Computed values

| crystal | space group | system | experiment | method | remark | result |
|---|---|---|---|---|---|---|
| Li2SiO3 | Cmc21 | - | static permittivity = 6.7 (1 kHz to 10 MHz) | DFT (LDA) | - | static dielectric constant 6.0 |
| ScCu2GaO4 | P-3m1, no. 164 | +1.5% biaxial strain in the (0001) plane | - | DFT-PBE | - | lattice constant a 3.181 Å; lattice constant c 11.41 Å; density 5.076 g/cm³; mean distance to the nearest neighbour 1.908 Å; shortest distance from Ga to its first shell of neighbours 2.074 Å; longest distance from Ga to its first shell of neighbours 2.074 Å |
| Re3B | Cmcm, no. 63 | at 4 GPa | - | DFT-PBE | - | density of states within about 0.2 eV of the Fermi level 0.565 states/eV per atom |
| HfO2 | P3121, no. 152 | +1.5% shear strain between [11-20] and [1-100] | unstrained HfO2 (monoclinic, P21/c): band gap = 5.7 eV | HSE06@PBE | - | theoretical band gap 6.02 eV |
| Al4S3Se3 | P2/m, no. 10 | - | - | HSE06@PBE | - | theoretical band gap 1.29 eV |
| WMo | R3, no. 146 | +1% uniaxial strain along [1-100] | - | EAM (force field) | - | energy relative to the unstrained cell 1.551 meV/atom; uniaxial stress, positive in tension 3.013 GPa |
| Al4SbP3 | P-43m, no. 215 | -1% uniaxial strain along [001] | - | DFT-PBEsol | without LO-TO splitting | highest zone-center phonon 407 cm⁻¹ |
| GaAlN2 | R3m, no. 160 | +3% biaxial strain in the (0001) plane, other dimensions held | - | DFT (LDA) | - | electron effective mass 0.21 electron masses |
| HfSnO4 | Pmn21, no. 31 | at 20 GPa | - | DFT-PBE | - | volume 11.5 Å³ per atom |
| CoPtB2 | Amm2, no. 38 | - | - | DFT-PBE | - | density 12.21 g/cm³; mean distance to the nearest neighbour 2.003 Å; lattice constant a 3.136 Å; lattice constant b 3.186 Å; lattice constant c 7.503 Å; mean distance from the Pt site to its 7 nearest neighbours 2.288 Å |
| CaZn2P2 | P-3m1, no. 164 | - | - | PBEsol+D3(BJ) | - | hole mass (harmonic mean over directions) 0.220 m_e |
| InGaSe2 | R3m, no. 160 | +1.5% uniaxial strain along [1-100] | - | DFT (LDA) | - | volume 25.9 Å³ per atom |
| MgZn2O3 | R3, no. 146 | at 5 GPa | MgZn2O3 (alloy, P63mc): band gap = 3.99 eV (film, optical transmission) | HSE06@PBE | - | theoretical band gap 3.42 eV |
| PtCuAl4 | Cmmm, no. 65 | at 12 GPa | - | DFT-PBEsol | - | volume 15.3 Å³ per atom |
| HfTi6N7 | I4/mmm, no. 139 | -2% biaxial strain in the (001) plane | - | DFT-PBEsol | - | density of states within about 0.4 eV of the Fermi level 0.386 states/eV per atom; energy relative to the unstrained cell 18.44 meV/atom; mean in-plane stress, positive in tension -16.26 GPa |
| SnGeSeTe | R3m, no. 160 | - | - | PW91 | - | theoretical smallest direct gap 0.492 eV |
| NiTi | P21/m | - | volume = 13.68 Å³/atom (diffraction) | RPBE | - | volume 14.3 Å³ per atom |
| Bi2AuCuS4 | Pm, no. 6 | -1.5% biaxial strain in the (001) plane | - | MACE-MPA-0 (machine-learned potential) | - | volume 23.2 Å³ per atom |
| ZrTaSi2 | P4/mmm | - | - | DFT-r2SCAN | - | volume 18.1 Å³ per atom |
| Zn5S4Se | I-4m2, no. 119 | +1.2% biaxial strain in the (001) plane | - | HSEsol | - | theoretical band gap 2.92 eV |
| rock-salt LaAs | Fm-3m | -0.5% uniaxial strain along [111] | - | DFT-PBEsol | - | energy relative to the unstrained cell 0.173 meV/atom; uniaxial stress, positive in tension -0.374 GPa |
| LiInSe2 | P-4m2, no. 115 | - | - | DFT-PBEsol | - | hole mass (harmonic mean over directions) 0.396 m_e; shear modulus (Hill average) 13.48 GPa; Young's modulus (Hill average) 35.96 GPa; elastic constant C11 70.64 GPa; elastic constant C12 16.96 GPa |
| TaWGe2Si2 | C2/m, no. 12 | - | - | DFT-PBEsol | doubtful: the k-mesh, or the interpolation on it, may be too coarse | density of states within about 0.2 eV of the Fermi level 0.257 states/eV per atom |
| ZrSiSe | P4/nmm, no. 129 | - | bulk modulus = 80 GPa (tetragonal P4/nmm, 298 K, Birch-Murnaghan fit, B0' = 16, high-pressure synchrotron XRD) | DFT-PBEsol | - | bulk modulus 122 GPa |